DFT results

crystal  space group  system  theory  remark  computed band gap [eV]  measured
HfSnO4  I41/amd  -  DFT (r2SCAN)  -  3.10  -
LuPtP  Amm2  -  hybrid DFT (HSE06)  -  0.00  -
Li2O  Fm-3m  -  hybrid DFT (HSE06)  -  6.61  optical gap = 6.6 eV (optical absorption)
LiMnSb  P4/nmm  -  hybrid DFT (HSE06)  not the ground state  0.00  -
Ba2MgTe2Cl2  I4/mmm  -  hybrid DFT (HSE06)  -  2.18  -
zircon-type ScVO4  -  -  HSEsol  -  4.06  optical gap = 3.49 eV (77 K, lowest band of the luminescence excitation spectrum)
beta-GaSe  P63/mmc  -  CAM-B3LYP  -  4.36  band gap = 2.0 eV
TiIrCdAl  F-43m  -  PBEsol+DMFT  -  0.30  -
InAl3Ga3P4Sb3  Cm  +1.5% biaxial strain in the (001) plane  optB88-vdW  -  0.33  -
Pb4Ge3Sn  R3m  -  DFT (LDA)  -  0.00  -
SiSTe  P21/c  -  rVV10  -  1.61  -
LaVO4  C2/c  on the lattice of LaNbO4  hybrid DFT (HSE06)  -  4.52  unstrained LaVO4 (monoclinic monazite, P21/c): band gap = 3.5 eV (powder)
Hf2ZrN2  R-3m  -  HSE12  -  0.00  -
Pd  Fm-3m  -1.6% uniaxial strain along [111]  rSCAN  -  0.00  unstrained Pd (Fm-3m): band gap = 0 eV (a metal, no gap)
SrYPt2  Amm2  -  DFT (PBEsol)  -  0.00  -
γ-PbGe4O9  -  -  DD-PBE0  -  6.23  -
Ba4BiTaO8  Cmmm  -  r²SCAN+D3(BJ)  -  2.36  -
Tl3SO4F  P-43m  -  hybrid DFT (HSE06)  -  3.49  -
Sn4GeSe5  I4  -  DFT (r2SCAN)  -  0.55  -
CdZn7S5Se3  P3m1  -  sX-LDA  -  2.13  -
CuAlSe2  P42/m  -  hybrid DFT (HSE06)  -  3.63  CuAlSe2 (chalcopyrite, I-42d): band gap = 2.7 eV (298 K)
NbAu2  I4/mmm  -  r²SCAN+SOC  -  0.00  -
Nb2Ru3Sn2  R3m  -  hybrid DFT (HSE06)  -  0.70  -
Rb2TiBrCl5  I4mm  -  DFT (PBEsol)  -  1.78  -